DFT results

At the r2SCAN+U level, Rb3Co3F14 (P-1) shows a mass per unit volume of 3.87 g cm⁻³ and an energy relative to the most stable decomposition products of 9 meV per atom. At the r2SCAN+rVV10 level, tetragonal CaMgTe2 (I-42d) shows a ΔEf of -1.3 eV/atom. At the vdW-DF-cx level, TlOsO3 (R-3) shows a net spin moment of 0.0 Bohr magnetons per atom. According to diffusion Monte Carlo on cohesion (with LDA's fixed nodes, against r2SCAN+rVV10), Ca2Si (Fm-3m) has a change in cohesive energy on going from DFT to diffusion QMC of -0.40 eV/atom. According to PBE, monoclinic BaMnFe2O6 (C2/m) has a net spin moment of 0.3 Bohr magnetons per atom. At the r2SCAN level, cubic FeH3 (Pm-3m) shows a mass per unit volume of 5.16 g cm⁻³, an energy relative to the most stable decomposition products of 391 meV per atom, a cohesive energy per atom of 2.53 eV/atom and a N(EF) of 0.30 per eV per atom. According to r2SCAN, orthorhombic W3ReB4 (Pmm2) has a ΔEf of -0.3 eV/atom. At the r2SCAN+rVV10 level, TlAuTe (P63/mmc) shows a mass per unit volume of 10.03 g cm⁻³, a cohesive energy per atom of 3.08 eV/atom and a N(EF) of 0.027 per eV per atom. According to r2SCAN, orthorhombic MgZrF6 (Cmcm) has a hole effective mass in the heaviest direction of 16.48 m0, a valence-band DOS effective mass of 10.40 m0, a separation ΔE between the top valence band and the next lower band at the hole band edge of 0.09 eV, a smallest separation ΔE_min to the next band for near-edge hole states of 0.00 eV and an abs(Ev↑ − Ev↓) of 0.00 eV. According to HSE06, CaMgCu2As2 (R-3m) has a calculated band gap Eg of 0.3 eV. At the r2SCANh level, orthorhombic Sr5CaGe2H4 (Amm2) shows a net spin moment of 0.0 Bohr magnetons per atom. At the r2SCAN+U level, AgFe5O8 (R-3m) shows a volume of 11 Å³/atom. At the r2SCAN level, monoclinic Ba2Al2O5 (C2/m) shows a ΔEf of -3.1 eV/atom. At the r2SCAN level, tetragonal MnTiO4 (I4_1md) shows a maximum local moment m_max of 2.43 μ_B, a saturation magnetization of 0.00 T and a min(E_non-FM) − EFM of -14 meV per magnetic atom. At the r2SCAN level, monoclinic Li2CdSnS4 (Pc) shows a net spin moment of 0.0 Bohr magnetons per atom. At the r2SCAN+rVV10 level, hexagonal KCuS (P6_3/mmc) shows a volume of 21 Å³/atom. At the r2SCAN level, CsAgCl2 (P4/mmm) shows a net spin moment of 0.0 Bohr magnetons per atom. At the PBE level, cubic MoPt3 (Pm-3m) shows a ΔEf of -0.1 eV/atom. At the r2SCAN level, Rb3KAu2Sb2 (Pm) shows a mass per unit volume of 5.24 g cm⁻³, an energy relative to the most stable decomposition products of 2 meV per atom and a cohesive energy per atom of 2.49 eV/atom. At the r2SCAN+U level, trigonal Li2CoCrO4 (P3m1) shows a mass per unit volume of 4.66 g cm⁻³. At the r2SCAN level, orthorhombic BaSeO4 (Pnma) shows a volume of 16 Å³/atom. Measurements on it find a volume of 15.63 Å³/atom (293 K, diffraction). At the r2SCAN+rVV10 level, cubic RbI2Cl (P2_13) shows a G of 4.1 GPa and an elastic modulus (E) of 11 GPa. According to r2SCAN, AlReO4 (C2/m) has a G of 146 GPa and an elastic modulus (E) of 369 GPa. At the HSE06 level, orthorhombic Ca2CdP2 (Cmc2_1) shows a ΔEf of -1.0 eV/atom. At the r2SCAN level, ScHCl2 (P63/mmc) shows a calculated min. direct gap of 3.49 eV. According to HSE06, orthorhombic K2CuTaS4 (Fddd) has a calculated band gap Eg of 3.4 eV. According to HSE06, tetragonal Ca2TiGeO6 (P4/m) has a calculated band gap Eg of 4.2 eV. At the r2SCAN level, ZrReTc (Imma) shows a mass per unit volume of 12.08 g cm⁻³, a cohesive energy per atom of 6.85 eV/atom and a N(EF) of 1.07 per eV per atom. According to HSE06, tetragonal Cs2AuI7 (I4/mmm) has a calculated min. direct gap of 1.24 eV. According to r2SCAN+rVV10, tetragonal Th2Te5 (P4_2/nmc) has a ΔEf of -1.3 eV/atom. According to HSE06, rhombohedral CaMg(CO3)2 (R32) has a net spin moment of 0.0 Bohr magnetons per atom. According to r2SCAN+U, cubic Cs2PbNiF6 (Fm-3m) has a mass per unit volume of 5.97 g cm⁻³ and an energy relative to the most stable decomposition products of 1 meV per atom.